- Zn2SiGeN4 in Pc: MACE-MPA-0 (machine-learned potential) volume per atom 11.2 Å^3/atom
- yttrium scandium indium nitride (Y2ScInN4) in R3m: PBE volume per atom 13.5 Å^3/atom
- HfTiSbP in P63mc: PET-OMat-S (machine-learned potential) volume per atom 19.5 Å^3/atom
- KNaTe in Pnma: BLYP volume per atom 36.5 Å^3/atom [experimental value: volume 33.78 Å³/atom (diffraction)]
- rock-salt InP in Fm-3m: revPBE volume per atom 22.1 Å^3/atom [experimental value: InP (F-43m): volume 25.41 Å³/atom (diffraction)]
- Sb8Se5S7 in Pm: PBE+D3(BJ) volume per atom 24.7 Å^3/atom
- α-tin selenide: rev-vdW-DF2 volume per atom 27.2 Å^3/atom [experimental value: SnSe (Fm-3m): volume 27.27 Å³/atom (diffraction)]
- In2AlGaMg2O8 in Pm: SevenNet-0 (machine-learned potential) volume per atom 11.8 Å^3/atom
- WS2O in P4/mmm: PET-OMAD-S (machine-learned potential) volume per atom 20.6 Å^3/atom
- face-centered cubic gold: PBE+D4 volume per atom 17.3 Å^3/atom [experimental value: volume 16.96 Å³/atom (diffraction)]
- strontium hafnium titanium oxide (Sr2HfTiO6) in I4/m: PBE volume per atom 13.1 Å^3/atom
- Pd4Te7Se in R3: PBEsol volume per atom 23.1 Å^3/atom
- vanadium cobalt silicide (VCoSi) in F-43m: PBE volume per atom 13.2 Å^3/atom [experimental value: VCoSi (Pnma): volume 12.23 Å³/atom (293 K, diffraction)]
- tantalum niobium sulfide (TaNbS4) in P2/m: r2SCAN+D3(BJ) volume per atom 19.4 Å^3/atom
- Y3Si2I in P-3m1: PBEsol volume per atom 26.2 Å^3/atom
- PtNi3 in C2/m: MEAM (force field) volume per atom 12.0 Å^3/atom